Computed values

rev-vdW-DF2 predicts that SrHfF6 [R-3m] has a cell volume per atom of 14.2 Å³/atom. Experiment gives SrHfF6 (P21/c) a volume of 15.94 Å³/atom (293 K, diffraction).
DFT (PBEsol) gives Ga3P2As [Imm2, #44] a cell volume per atom of 20.9 Å³/atom.
MACE-MPA-0+D3(BJ) (machine-learned potential) gives CsLiSnCl6 [P312, #149] a cell volume per atom of 31.9 Å³/atom.
optB88-vdW predicts that Al4PAsSb2 [R3m, #160] has a cell volume per atom of 26.0 Å³/atom.
r2SCAN meta-GGA predicts that KNbO3 [P4mm, #99] has a cell volume per atom of 13.0 Å³/atom. When it is measured, the volume is 12.98 Å³/atom (diffraction).
optPBE-vdW predicts that 4H-Ge (+3.6% isotropic strain within the (11-20) plane) has a cell volume per atom of 25.4 Å³/atom. As measured, unstrained Ge (Fd-3m) has a volume of 22.64 Å³/atom (298 K, diffraction).
PET-OMat-S (machine-learned potential) predicts that SnGe3Se2Te2 [Cm, #8] has a cell volume per atom of 27.4 Å³/atom.
r2SCAN meta-GGA predicts that Zn3Se2Te [Pmm2, #25] has a cell volume per atom of 24.6 Å³/atom.
r2SCAN meta-GGA gives Ti4TaCo3 [P4/mmm] (+0.8% uniaxial strain along [110]) a cell volume per atom of 14.0 Å³/atom.
r2SCAN meta-GGA gives CsKGeCl6 [F-43m] a cell volume per atom of 28.5 Å³/atom.
DFT (PBEsol) predicts that ordered Zn0.75Cd0.25O [P-43m, #215] has a cell volume per atom of 12.8 Å³/atom.
DFT-LDA predicts that BeCd2STe2 [I-4m2] has a cell volume per atom of 25.7 Å³/atom.
DFT (PBEsol) predicts that rhombohedral LaAlO3 [R-3c] (+0.8% uniaxial strain along [0001]) has a cell volume per atom of 10.8 Å³/atom. In experiments on unstrained LaAlO3 (R-3c), the volume is 11.05 Å³/atom (diffraction).
r2SCAN meta-GGA predicts that HfGeSi2O8 [Immm, #71] has a cell volume per atom of 9.4 Å³/atom.
DFT (PBEsol) gives MgBiO3 [R-3, #148] (+2% isotropic strain within the (10-10) plane) a cell volume per atom of 13.9 Å³/atom.
PET-OMAD-S (machine-learned potential) predicts that Hf2NbC2 [R-3m, #166] has a cell volume per atom of 14.0 Å³/atom.